Computed values

crystal  space group  case  measured  functional  result
Sc2Ni2Pb  Immm  -  -  HSE06  calculated E$_{g}$ 0.00 eV
NaCl-type CdSe  -  +2% biaxial strain in the (001) plane, other dimensions held  -  PET-MAD-S 1.6 (machine-learned potential)  strain energy per atom 7.849 meV atom⁻¹; mean in-plane stress (negative in compression) 2.584 GPa
Cl$_{6}$Cu$_{2}$InTl  R$\bar{3}$  -  -  DD-RSH-CAM  calculated E$_{g}$ 4.69 eV
KO$_{3}$P  R3m  -  KO3P (Pnma): volume = 17.11 Å³/atom (diffraction)  LDA  mean atomic volume 14.6 Å3/atom
Al$_{7}$As$_{6}$P  R3m  -  -  HSE06  calculated smallest direct gap 2.850 eV
As$_{2}$SSe$_{3}$Sr  P1  -  -  r²SCAN  CBM effective mass 0.31 m0
Hf$_{2}$NiTi  P4mm  -  -  MACE-MPA-0 (machine-learned potential)  C$_{44}$ 47.83 GPa; Poisson's ratio (Hill) 0.350; longitudinal sound velocity v$_{l}$ (polycrystalline) 3.942 km/s; polycrystalline transverse sound velocity 1.891 km/s; Debye temperature (elastic) 242.9 K
ordered Ba$_{0.25}$Ca$_{0.75}$Se  Cmmm  on the lattice of BaCa3S4  -  PBEsol  static dielectric constant 11.7
CuMoZr$_{2}$  P4/mmm  -  -  MACE-MPA-0 (machine-learned potential)  lowest optical phonon frequency at Γ (imaginary shown as negative) 79.94 1/cm
ordered Sr$_{0.5}$Ca$_{0.5}$HfN$_{2}$  P4mm  -  -  r²SCAN  lowest optical phonon frequency at Γ (imaginary shown as negative) -60.27 1/cm
Mo$_{2}$NbSe$_{2}$Te$_{4}$  P3m1  at 3 GPa  -  rVV10  density of electronic states g(E) within roughly 0.2 eV on either side of the Fermi level 0.465 states/eV per atom
Co$_{4}$ScZn  F$\bar{4}$3m  +4.5% uniaxial strain along [111]  -  r²SCAN  net magnetic moment μ 0.97 μ_B/atom